Simulation summary

Within MACE-MPA-0+D3(BJ) (machine-learned potential), ordered AuAl0.5Ga0.5O2 (R-3m, rhombohedral) is found to have an elastic constant C44 of 36.13 GPa, a Poisson's ratio (Hill average) of 0.329, a longitudinal speed of sound in a polycrystal of 4.979 km/s, a transverse speed of sound in a polycrystal of 2.511 km/s and an elastic Debye temperature of 368.9 K.
Within EAM (force field), Au3Cu (I4/mmm, tetragonal) is found to have an elastic constant C44 of 53.70 GPa and a Poisson's ratio (Hill average) of 0.396.
Within PET-OMat-S (machine-learned potential), SrPdPb3 (I4mm, tetragonal) is found to have an elastic constant C44 of 2.66 GPa and a Poisson's ratio (Hill average) of 0.431.
Within SevenNet-l3i5 (machine-learned potential), ordered MgS0.25Se0.25Te0.5 (P-4m2, tetragonal) is found to have an elastic constant C44 of 20.54 GPa, a Poisson's ratio (Hill average) of 0.320, a longitudinal speed of sound in a polycrystal of 4.213 km/s, a transverse speed of sound in a polycrystal of 2.168 km/s and an elastic Debye temperature of 234.2 K.
Within PBEsol, Co4PtCu (P-6, hexagonal) is found to have an elastic constant C44 of 79.52 GPa, a Poisson's ratio (Hill average) of 0.326, a longitudinal speed of sound in a polycrystal of 5.429 km/s, a transverse speed of sound in a polycrystal of 2.757 km/s and an elastic Debye temperature of 408.2 K.
Within PET-OMat-S (machine-learned potential), Rb2K2MgP2 (R-3m, rhombohedral) (keeping the Rb2K2CdP2 lattice) is found to have an elastic constant C44 of 7.19 GPa, a Poisson's ratio (Hill average) of 0.266, a longitudinal speed of sound in a polycrystal of 3.515 km/s, a transverse speed of sound in a polycrystal of 1.986 km/s and an elastic Debye temperature of 193.6 K.
Within MACE-MPA-0 (machine-learned potential), Y2MnNi4As3 (P-4m2, tetragonal) is found to have an elastic constant C44 of 55.61 GPa, a Poisson's ratio (Hill average) of 0.323, a longitudinal speed of sound in a polycrystal of 4.970 km/s, a transverse speed of sound in a polycrystal of 2.540 km/s and an elastic Debye temperature of 336.8 K.
Within PET-MAD-S 1.6 (machine-learned potential), In3AlGa2N3Sb3 (P31m) is found to have an elastic constant C44 of 29.14 GPa, a Poisson's ratio (Hill average) of 0.307, a longitudinal speed of sound in a polycrystal of 4.363 km/s, a transverse speed of sound in a polycrystal of 2.300 km/s and an elastic Debye temperature of 274.8 K.
Hf4Ru5Ga (P4/mmm, tetragonal) was studied in MACE-MPA-0 (machine-learned potential), where its elastic constant C44 equals 83.69 GPa, its Poisson's ratio (Hill average) equals 0.289, its longitudinal speed of sound in a polycrystal equals 5.045 km/s, its transverse speed of sound in a polycrystal equals 2.747 km/s and its elastic Debye temperature equals 359.1 K.
rock-salt yttrium monosulfide was studied in r2SCAN, where its elastic constant C44 equals 26.19 GPa, its Poisson's ratio (Hill average) equals 0.294, its longitudinal speed of sound in a polycrystal equals 5.864 km/s, its transverse speed of sound in a polycrystal equals 3.167 km/s and its elastic Debye temperature equals 380.8 K. In the lab, it shows a C44 of 30 GPa, a Poisson's ratio of 0.284 (single crystal, isotropic average of ultrasonic single-crystal elastic constants), a longitudinal speed of sound of 5794 m/s (NaCl type, polycrystal), a transverse speed of sound of 3181 m/s, or 3.181 km/s (NaCl type, polycrystal) and a Debye temperature of 387 K (NaCl structure, from elastic constants, from measured elastic constants).
Within PET-OMAD-S (machine-learned potential), LaYSbAs (R3m, rhombohedral) is found to have an elastic constant C44 of 52.13 GPa, a Poisson's ratio (Hill average) of 0.283, a longitudinal speed of sound in a polycrystal of 4.122 km/s, a transverse speed of sound in a polycrystal of 2.266 km/s and an elastic Debye temperature of 245.5 K.
ScPtCuAl (F-43m, cubic) was studied in HSE06, where its elastic constant C44 equals 49.48 GPa, its Poisson's ratio (Hill average) equals 0.371, its longitudinal speed of sound in a polycrystal equals 4.648 km/s, its transverse speed of sound in a polycrystal equals 2.104 km/s and its elastic Debye temperature equals 283.2 K.
Within PET-OMAD-S (machine-learned potential), Ga3In3As4Sb2 (P3m1, trigonal) is found to have an elastic constant C44 of 11.64 GPa, a Poisson's ratio (Hill average) of 0.338, a Vickers hardness (empirical estimate) of 2.759 GPa, a longitudinal speed of sound in a polycrystal of 3.677 km/s, a transverse speed of sound in a polycrystal of 1.818 km/s and an elastic Debye temperature of 201.4 K.
TiMnIrGe (F-43m) was studied in HISS, where its elastic constant C44 equals 165.1 GPa, its Poisson's ratio (Hill average) equals 0.249, its longitudinal speed of sound in a polycrystal equals 6.255 km/s, its transverse speed of sound in a polycrystal equals 3.614 km/s and its elastic Debye temperature equals 506.6 K.
Ni5AuIn9 (P31m, trigonal) was studied in PET-OMat-S (machine-learned potential), where its elastic constant C44 equals 41.70 GPa, its Poisson's ratio (Hill average) equals 0.306, its longitudinal speed of sound in a polycrystal equals 3.951 km/s, its transverse speed of sound in a polycrystal equals 2.090 km/s and its elastic Debye temperature equals 260.8 K.
V5Cr3 (P4/mmm, tetragonal) was studied in PET-OMat-S (machine-learned potential), where its elastic constant C44 equals 9.74 GPa and its Poisson's ratio (Hill average) equals 0.428.